With DFT (r2SCAN), we obtain for Co20TaHf2B6 [Fm-3m] a largest atomic moment of 1.47 μB, a magnetisation of 0.96 T, a size of the spin polarisation at Fermi level of 46 % and a lead of parallel spins over the best other order of 50 meV per magnetic atom.

With DFT (r2SCAN), we obtain for Ga2NiLa [Cmcm] a phonon-limited resistivity at 300 K of 28.8 μΩ cm.

Calculations on PtPdIr [P-3m1] with r²SCAN+rVV10 yield a mean ε2 of the transitions between bands from 800 to 2500 nm of 89.8, a mean absorption of a small sphere in water from 700 to 1350 nm of 1.6 μm² per μm³ and a mean absorption of a small sphere in water from 400 to 700 nm of 9.2 μm² per μm³.

With DFT (r2SCAN), we obtain for Os2ScB [Cmcm] a shear modulus of 137 GPa and a Young's modulus of 346 GPa.

Calculations on 3R-MoTe2 [R3m] with r²SCAN+rVV10 yield a calculated band gap of 0.91 eV. Experimentally, MoTe2 (2H, P63/mmc) has a band gap of 0.88 eV (300 K, infrared measurement at ambient conditions).

With r²SCAN+rVV10, we obtain for Ga2InN3 [Cmc2_1] a density of 6.53 g/cm³, an energy above competing phases of 30 meV/atom and a cohesive energy of 4.35 eV/atom.

Calculations on SnH2F2 [Im-3m] with r²SCAN+rVV10 yield a quadrupole splitting of ¹¹⁹Sn of 5.11 mm/s.

With r²SCAN, from the optical spectrum, we obtain for Ge2SbO6 [P42/mnm] a plasma energy of the free electrons of 2.69 eV.